Calculated properties

We ran mBJ on ordered Sn0.75Si0.25O2 in R-3, #148 (+0.8% biaxial strain in the (0001) plane) and found that its hole conductivity effective mass (directional harmonic mean) is 2.314 m_0.
When SiO2 (silica) in Ama2, #40 (-1% biaxial strain in the (100) plane) is calculated with Vashishta (force field), the strain energy per atom is 0.577 meV atom⁻¹ and the mean in-plane normal stress in the tension-positive convention is -0.634 GPa.
We ran PBE on SnSi5 in I-4m2 (remark: without LO-TO splitting) and found that its maximum zone-center phonon frequency (no LO-TO splitting) is 467 1/cm.
We ran rev-vdW-DF2 on bcc iron in Im-3m, #229 and found that its single-crystal elastic constant C12 is 160.4 GPa, its single-crystal elastic constant C44 is 113.6 GPa, its largest atomic spin magnetic moment is 2.126 μB, its VRH Poisson's ratio is 0.303, its speed of sound (longitudinal, polycrystalline) is 6.308 km/s and its aggregate shear-wave velocity V_S is 3.352 km/s. Measurements on Fe (Im-3m) find a C12 of 135 GPa (single crystal, 293 K), a C44 of 112 GPa (bcc, single crystal, 298 K), an ordered moment of 2.22 μB (bcc, for Fe, polarised neutron diffraction), a Poisson's ratio of 0.29 (α, bcc), a longitudinal speed of sound of 5.85 km/s (293 K, isotropic solid) and a transverse speed of sound of 3.24 km/s (298 K, Armco iron).
We ran PBEsol on ordered Si1.5Ge0.5C in I-4m2, #119 (-3% biaxial strain in the (001) plane) and found that its lattice parameter along the a axis is 3.155 Å, its unit-cell parameter c is 15.22 Å, its D_calc is 3.966 g cm⁻³, its avg. NN distance r_NN is 1.960 Å, its shortest Si–neighbor distance in the first coordination shell is 1.882 Å and its longest Si–neighbour distance in the first coordination sphere is 1.903 Å.
We ran PBEsol on ordered Zr0.5Ti0.5O2 in Cmmm, #65 (+0.75% uniaxial strain along [010]) and found that its lattice parameter along the a axis is 6.646 Å, its lattice parameter b is 6.757 Å, its unit-cell parameter c is 3.101 Å, its D_calc is 4.844 g cm⁻³, its avg. NN distance r_NN is 1.988 Å and its shortest Ti–neighbor distance in the first coordination shell is 1.955 Å. In experiments on unstrained Zr0.5Ti0.5O2 (orthorhombic, Pbcn), the density is 5.15 g/cm³ (theoretical density from unit cell).
When Mn5Si3 (manganese silicide) in P63/mcm, #193 (+2% uniaxial strain along [11-20]) is calculated with RPBE, the average DOS within approximately ±0.4 eV of the Fermi level is 1.159 states/eV per atom.
When HgGeN2 in P-6m2, #187 is calculated with LAK (remark: doubtful: it includes the strain energy of another functional's geometry), the E_f is 1.45 eV per atom.
We ran PET-OMAD-S (machine-learned potential) on Cd5SSe2Te2 in R3m and found that its single-crystal elastic constant C44 is 12.85 GPa, its VRH Poisson's ratio is 0.356, its speed of sound (longitudinal, polycrystalline) is 3.443 km/s, its aggregate shear-wave velocity V_S is 1.627 km/s and its θ_D from elastic constants is 175.9 K.
We ran PBE on a sheet of In2SeS (+1.2% biaxial strain in its plane) (remark: doubtful) and found that its electron affinity χ is 5.05 eV.
When Zn3CdSO3 in Pm, #6 (+1.5% biaxial strain in the (001) plane, other dimensions held) is calculated with PET-OMat-S (machine-learned potential) (remark: without LO-TO splitting), the maximum zone-center phonon frequency (no LO-TO splitting) is 491 1/cm.
When monoclinic AlGaO3 is calculated with GLLB-SC, the calculated lowest direct band-gap energy E_dir is 6.236 eV. As measured, AlGaO3 (alloy, R-3c) has a band gap of 6.45 eV (film, XPS energy-loss onset).